DFT results

When tetragonal Cd3Ni4Ti in I4/mmm is calculated with DFT-PBEsol, the density of states within about 0.2 eV of the Fermi energy is 0.548 states/eV per atom.
When tetragonal AgAu8 in I4/mmm is calculated with DFT-HSE06, the density of states within about 0.2 eV of the Fermi energy is 0.210 states/eV per atom.
We ran DFT-PBEsol on orthorhombic Ce2FeGe4 in Amm2 (-1% uniaxial strain along [100]) and found that its density of states within about 0.2 eV of the Fermi energy is 1.416 states/eV per atom, its electron spin polarization in an energy window around EF is -20.16 %, its maximum local spin moment is 0.900 Bohr magnetons, its energy difference ΔE with respect to the unstrained lattice is 1.001 meV atom⁻¹ and its σ_uniaxial (tensile > 0) is -1.622 GPa.
When orthorhombic Co6FeNi in Cmmm is calculated with AM05, the density of states within about 0.2 eV of the Fermi energy is 1.123 states/eV per atom, the electron spin polarization in an energy window around EF is -71.68 % and the maximum local spin moment is 2.457 Bohr magnetons.
We ran r2SCAN-L on trigonal Al2Mg3Pd4 in P-3m1 (on the lattice of Mg3Pd4Hg2) (remark: doubtful) and found that its density of states within about 0.2 eV of the Fermi energy is 0.384 states/eV per atom.
When Ti4FeRh in P4/mmm (-1.5% uniaxial strain along [110], other dimensions held) is calculated with DFT (LDA), the density of states within about 0.2 eV of the Fermi energy is 0.849 states/eV per atom.
We ran MS-PBEl on tetragonal La2O2Y in I4/mmm and found that its density of states within about 0.2 eV of the Fermi energy is 1.085 states/eV per atom.
We ran DFT-PBEsol on rhombohedral C3Si2Zr5 in R-3m (on the lattice of Zr5Ga2C3) (remark: doubtful) and found that its density of states within about 0.2 eV of the Fermi energy is 0.295 states/eV per atom.
When FeCoSe in P-3m1 is calculated with DFT (LDA), the density of states within about 0.2 eV of the Fermi energy is 0.794 states/eV per atom, the electron spin polarization in an energy window around EF is -20.52 % and the maximum local spin moment is 2.130 Bohr magnetons.
We ran TM on monoclinic AuInPd4 in C2/m (+1.6% biaxial strain in the (001) plane) and found that its density of states within about 0.2 eV of the Fermi energy is 0.496 states/eV per atom.
We ran DFT (LDA) on tetragonal FeNiPd2 in P4/mmm (+2% biaxial strain in the (001) plane, other dimensions held) and found that its density of states within about 0.2 eV of the Fermi energy is 0.888 states/eV per atom, its mean Fermi velocity ⟨vF⟩ is 2.661 10⁵ m/s, its electron spin polarization in an energy window around EF is -65.40 %, its maximum local spin moment is 3.055 Bohr magnetons, its magnetocrystalline anisotropy K per atom (K > 0 for an easy axis) is -0.055 meV atom⁻¹ and its magnetocrystalline anisotropy constant K (K > 0 for an easy axis) is -0.650 MJ/m³.
When trigonal C4MoSi2Ta in P3m1 (at 4 GPa) is calculated with DFT-PBEsol, the density of states within about 0.2 eV of the Fermi energy is 0.388 states/eV per atom.
When W2N3Br3 in Pm (on the lattice of W2N3I3) is calculated with DFT-HSE06, the density of states within about 0.2 eV of the Fermi energy is 0.289 states/eV per atom.
We ran DFT-r2SCAN on tetragonal Cu3Ni4 in I4/mmm and found that its density of states within about 0.2 eV of the Fermi energy is 0.800 states/eV per atom, its electron spin polarization in an energy window around EF is -58.98 % and its maximum local spin moment is 0.601 Bohr magnetons.
When tetragonal MnRuV4 in P4/mmm (+4.5% shear strain between [100] and [001]) is calculated with mTASK, the density of states within about 0.2 eV of the Fermi energy is 0.528 states/eV per atom.
We ran BLYP on cubic Mo2Ta in Fd-3m and found that its density of states within about 0.2 eV of the Fermi energy is 1.153 states/eV per atom.
We ran AM05 on tetragonal BaCu2InS4 in I-42m and found that its density of states within about 0.2 eV of the Fermi energy is 0.420 states/eV per atom.
When tetragonal CoMn3NiPt in P4mm is calculated with DFT (LDA), the density of states within about 0.2 eV of the Fermi energy is 0.784 states/eV per atom, the electron spin polarization in an energy window around EF is 13.56 % and the maximum local spin moment is 3.628 Bohr magnetons.
When tetragonal CdCu2Sc3 in P4/mmm is calculated with DFT-HSE06, the density of states within about 0.2 eV of the Fermi energy is 0.477 states/eV per atom, the G_Hill is 40.79 GPa, the isotropic Young's modulus in the Voigt–Reuss–Hill (VRH) scheme is 104.8 GPa, the elastic stiffness coefficient c11 is 121.2 GPa, the elastic stiffness coefficient c12 is 54.90 GPa and the elastic stiffness coefficient c13 is 68.17 GPa.
We ran DFT-r2SCAN on cubic Ga4Mn in Im-3m (+2% biaxial strain in the (110) plane) (remark: not the ground state) and found that its density of states within about 0.2 eV of the Fermi energy is 0.294 states/eV per atom, its electron spin polarization in an energy window around EF is 72.09 %, its maximum local spin moment is 1.212 Bohr magnetons, its M_orb for the most magnetic atomic species is -0.005 Bohr magnetons, its energy difference ΔE with respect to the unstrained lattice is 8.496 meV atom⁻¹ and its mean in-plane stress σ∥ (positive = tensile) is 3.859 GPa. Experimentally, unstrained Ga4Mn (cubic PtHg4 type, Im-3m) has an ordered moment of 0.8 μB (for Mn, 1.5 K, neutron powder diffraction).
We ran BEEF-vdW on Ba2WCuO6 in I4/mmm and found that its density of states within about 0.2 eV of the Fermi energy is 0.095 states/eV per atom, its electron spin polarization in an energy window around EF is -11.22 % and its maximum local spin moment is 0.604 Bohr magnetons.
When cubic CoRh7 in Fm-3m is calculated with PBEsol+SOC (remark: not the ground state), the density of states within about 0.2 eV of the Fermi energy is 1.373 states/eV per atom, the maximum local spin moment is 1.843 Bohr magnetons and the largest orbital moment magnitude on any atom is 0.092 Bohr magnetons.
We ran AM05 on orthorhombic BaCuOS in Pmmm (+1.5% uniaxial strain along [001], other dimensions held) and found that its density of states within about 0.2 eV of the Fermi energy is 0.455 states/eV per atom and its mean Fermi velocity ⟨vF⟩ is 4.085 10⁵ m/s.
We ran DFT-PBEsol on tetragonal CuSb3Zr2 in P-4m2 (+2% biaxial strain in the (001) plane, other dimensions held) and found that its density of states within about 0.2 eV of the Fermi energy is 0.574 states/eV per atom, its energy difference ΔE with respect to the unstrained lattice is 11.51 meV atom⁻¹ and its mean in-plane stress σ∥ (positive = tensile) is 4.255 GPa.
When trigonal Hf2S4SnTe2 in P3m1 is calculated with rev-vdW-DF2, the density of states within about 0.2 eV of the Fermi energy is 0.273 states/eV per atom.
When rhombohedral Cu5NiSn2 in R3m is calculated with OFR2, the density of states within about 0.2 eV of the Fermi energy is 0.312 states/eV per atom.
When rhombohedral ordered Ge0.8Si0.2C in R3m (at 8 GPa) is calculated with rev-vdW-DF2, the density of states within about 0.2 eV of the Fermi energy is 0.242 states/eV per atom.
We ran r2SCAN+D3(BJ) on monoclinic Al3BN2Sb2 in Pm (on the lattice of Ga3BN2Sb2) and found that its density of states within about 0.2 eV of the Fermi energy is 0.229 states/eV per atom.
When tetragonal LiNiSc2 in P4/mmm (on the lattice of MgSc2Ni) is calculated with DFT-r2SCAN, the density of states within about 0.2 eV of the Fermi energy is 0.791 states/eV per atom and the mean Fermi velocity ⟨vF⟩ is 3.163 10⁵ m/s.
When orthorhombic CoIrRhV in Pmmm (+1.6% biaxial strain in the (001) plane) is calculated with DFT-r2SCAN, the density of states within about 0.2 eV of the Fermi energy is 0.583 states/eV per atom, the mean Fermi velocity ⟨vF⟩ is 4.167 10⁵ m/s and the mean in-plane stress σ∥ (positive = tensile) is 7.706 GPa.
We ran DFT-PBEsol on monoclinic Au4Ni3 in Cm (on the lattice of Rh4Ni3) and found that its density of states within about 0.2 eV of the Fermi energy is 1.180 states/eV per atom.
We ran PBEsol+SOC on rhombohedral CsPrS2 in R-3m and found that its density of states within about 0.2 eV of the Fermi energy is 1.847 states/eV per atom, its maximum local spin moment is 1.859 Bohr magnetons and its largest orbital moment magnitude on any atom is 1.993 Bohr magnetons.